{"compound": "Ga4Bi2S9", "space_group": "P21/m", "method": "r²SCAN+rVV10", "ΔH_f [eV atom⁻¹]": -0.62}
{"compound": "(1 1 6) Pt3Sc4Li surface", "space_group": "I4/mmm", "method": "r²SCAN", "work function φ [eV]": 3.39}
{"compound": "Bi3Se4", "space_group": "R-3m", "method": "rev-vdW-DF2", "theoretical density [g cm⁻³]": 7.68, "energy above the lowest-energy combination of other phases [meV per atom]": 52, "electronic DOS g(E_F) [per eV per atom]": 0.37}
{"compound": "CaIrO3-type MgNaF3", "experimental value": "MgNaF3 (perovskite, Pnma): shear modulus = 46.7 GPa (298 K, Voigt-Reuss-Hill average)", "method": "r²SCAN+rVV10", "shear modulus G [GPa]": 41, "elastic modulus [GPa]": 104}
{"compound": "SnPb3O5", "space_group": "P21", "method": "G0W0@r²SCAN (with r²SCAN's spin-orbit coupling added)", "calculated G0W0+SOC direct band gap [eV]": 3.77, "calculated energy of the minimum direct gap above E_g in G₀W₀ with SO coupling [eV]": 0.10}
{"compound": "LaMgGa", "space_group": "P-62m", "system": "(0001) surface", "method": "r²SCAN", "surface energy [J m-2]": 1.16}
{"compound": "Zn2SiSe4", "space_group": "I-4", "method": "r²SCAN+rVV10", "ΔH_f [eV atom⁻¹]": -0.67}
{"compound": "Ba2CoGe2O7", "space_group": "P-421m", "experimental value": "volume = 16.32 Å³/atom (300 K, diffraction)", "method": "HSE06", "average volume per atom [Å3/atom]": 16.4}
{"compound": "ZnHf3O", "space_group": "Cmcm", "method": "r²SCAN", "bulk modulus K [GPa]": 161}
{"compound": "MgTlF3 fluoroperovskite", "method": "HSE06", "calculated E_gap [eV]": 5.24}
{"compound": "(0 1 1) AlYSi surface", "space_group": "Cmcm", "method": "r²SCAN", "surface energy [J m-2]": 1.34}
{"compound": "Sc3LiO4", "space_group": "Pm-3m", "method": "r²SCAN", "average volume per atom [Å3/atom]": 10.3}
{"compound": "Mo4N3", "space_group": "Imm2", "system": "O_i defect", "method": "r²SCAN", "remark": "with one N atom pushed out of its site", "excess volume of the cell with one added O atom over the pristine cell [Å3]": 7.1}
{"compound": "(0001) PbHf3C2 surface", "space_group": "P63/mmc", "method": "r²SCAN", "surface energy [J m-2]": 1.50}
{"compound": "(21-30) PtMgGd surface", "space_group": "P-62m", "method": "r²SCAN", "surface energy [J m-2]": 1.15}
{"compound": "Zr8C7", "space_group": "Fm-3m", "method": "r²SCAN", "bulk modulus K [GPa]": 210}